Cs2Cu2TiSiO6 (P2/c) by HSE06 -> theoretical smallest valence-to-conduction band separation at the same k-point 2.98 eV, theoretical SOC-corrected band gap 2.73 eV
lanthanum bismuth aluminum oxide (LaBiAl₂O₆) (R3) by HSE06 -> theoretical smallest valence-to-conduction band separation at the same k-point 4.82 eV, theoretical SOC-corrected band gap 4.09 eV, D_calc 7.59 g/cm^3, energy relative to competing phases 45 meV per atom
B₂S₃ (C2/m) by optB86b-vdW -> theoretical smallest valence-to-conduction band separation at the same k-point 1.32 eV
calcium copper oxide (CaCu₂O₄) (Ccce) by PBEsol -> theoretical smallest valence-to-conduction band separation at the same k-point 0.69 eV
copper aluminum telluride (CuAlTe₂) (Pca2₁) by HSE06 -> theoretical smallest valence-to-conduction band separation at the same k-point 1.74 eV; vs experiment: CuAlTe2 (I-42d): band gap = 2.18 eV (single crystal, 80 K, absorption edge from transmission and reflection)
cerium zirconium oxide (Ce₂ZrO₆) (C2/c) by HSE06 -> theoretical smallest valence-to-conduction band separation at the same k-point 3.60 eV
Zn₂PCl (I4̄2d) by HSEsol -> theoretical smallest valence-to-conduction band separation at the same k-point 2.96 eV, D_calc 3.80 g/cm^3, energy relative to competing phases 33 meV per atom
LiGdMg2Mo6O16 (P3m1) by r²SCANh -> theoretical smallest valence-to-conduction band separation at the same k-point 2.44 eV, D_calc 5.81 g/cm^3, energy relative to competing phases 5 meV per atom
HgInAsSe (R3m) by HSE06 -> theoretical smallest valence-to-conduction band separation at the same k-point 0.20 eV, theoretical SOC-corrected band gap 0.08 eV
La₄Si₂PO₈Cl (P2₁/m) by r2SCAN -> theoretical smallest valence-to-conduction band separation at the same k-point 2.39 eV, theoretical SOC-corrected band gap 2.40 eV
hafnium nickel indium antimonide (Hf₂Ni₂InSb) (I4̄2d) by HSE06 -> theoretical smallest valence-to-conduction band separation at the same k-point 0.45 eV, theoretical SOC-corrected band gap 0.38 eV
terbium yttrium telluride (Tb₄Y₆Te₁₅) (C2/m) by HSE06 (remark: 4f levels left out) -> theoretical smallest valence-to-conduction band separation at the same k-point 1.78 eV, theoretical SOC-corrected band gap 0.99 eV